DFT results

According to GFN1-xTB (tight binding), ordered Hf$_{0.25}$Ti$_{0.75}$Se$_2$ (No. 121) (remark: doubtful) has a volume of 20.3 Å³ per atom.
According to DFT (LDA), intermetallic MnPdNi$_6$ (No. 123) (remark: doubtful) has a volume of 10.7 Å³ per atom.
According to DFT (LDA), intermetallic AuCuSn$_2$ (No. 148) ((0001) biaxial strain, ε = +2%) has a volume of 20.4 Å³ per atom.
According to SevenNet-l3i5 (machine-learned potential), MgFeO2 (P4/mmm) has a volume of 11.4 Å³ per atom.
According to DFT-r2SCAN, body-centered cubic tantalum has a volume of 18.1 Å³ per atom. Experimentally, it has a volume of 18.06 Å³/atom (diffraction).
At the PBE+D3(BJ) level, SbB2As3 (P-6m2) (-2% biaxial strain in the (0001) plane) shows a volume of 19.8 Å³ per atom.
At the PET-MAD-S 1.6 (machine-learned potential) level, the gallium aluminum nitride GaAl$_2$N$_3$ (No. 8) (+1% [100] uniaxial strain) shows a volume of 10.8 Å³ per atom.
At the SevenNet-l3i5 (machine-learned potential) level, MgPb$_4$Se$_3$Te$_2$ (No. 8) shows a volume of 30.6 Å³ per atom.
At the DFT-PBE level, intermetallic Ti$_3$Ag (No. 221) ((001) biaxial strain, ε = -1%) shows a volume of 17.1 Å³ per atom. As measured, unstrained Ti3Ag (P4/mmm) has a volume of 17.31 Å³/atom (diffraction).
According to DFT-PBEsol, LiPtGaCl6 (P-31c) has a volume of 19.7 Å³ per atom.
At the DFT-PBE level, Fe5Ni3Pt2 (R-3m) shows a volume of 12.9 Å³ per atom.
According to DFT-r2SCAN, Cd$_4$SSe$_2$Te (No. 156) has a volume of 29.5 Å³ per atom.